First-principles data

LDA gives the neutral copper interstitial in TlMnVCl₆ (#149) (simulation box of 27 atoms) a N(E) within ~0.4 eV of E_F of 0.427 states/eV per atom, a spin polarisation in the vicinity of the Fermi level of 99.42 %, a net magnetic moment of the simulation cell (spin only) of 22 Bohr magnetons and a maximum atom-resolved spin moment of 4.466 Bohr magnetons.
HSE06 gives HfGe(110) (#63) (t_film = 10.4 Å) a theoretical E_gap of 0.00 eV. Experiment gives bulk HfGe (Pnma) a band gap of 0 eV (metallic, no gap).
r2SCAN gives La₂Rh₅B₄ (#69) a mean atomic volume of 14.3 Å^3/atom. As measured, it has a volume of 14.17 Å³/atom (diffraction).
PBEsol+SOC predicts that the (100) surface of RhCo8 (I4/mmm) (3.7 Å film) has a specific surface energy of 2.80 J m⁻².
HSE12s gives Ti₆CON (#102) (remark: doubtful: the cell and its end members may not have kept one structure) a mixing enthalpy with respect to P42/mnm Ti₆C₂N and P42/mnm Ti₆O₂N of -26.27 meV atom⁻¹.
HSE06+D3(BJ) predicts that a two-dimensional structure of SbBO₃ (#2) (number of layers: 4) has an E_vac − E_VBM of 6.49 eV.
HSE06 predicts that Re substituting for Mn in Y3Mn2Ni7 (C2/m) (1 in 6) has a N(E) within ~0.4 eV of E_F of 0.409 states/eV per atom, a spin polarisation in the vicinity of the Fermi level of -20.42 %, a net magnetic moment of the simulation cell (spin only) of 24.15 Bohr magnetons and a maximum atom-resolved spin moment of 3.852 Bohr magnetons.
HSE06 gives La₂Ni₂Ga(100) (#65) (t_film = 3.9 Å) (remark: doubtful: it includes the strain energy of another functional's geometry) a specific surface energy of 0.96 J m⁻².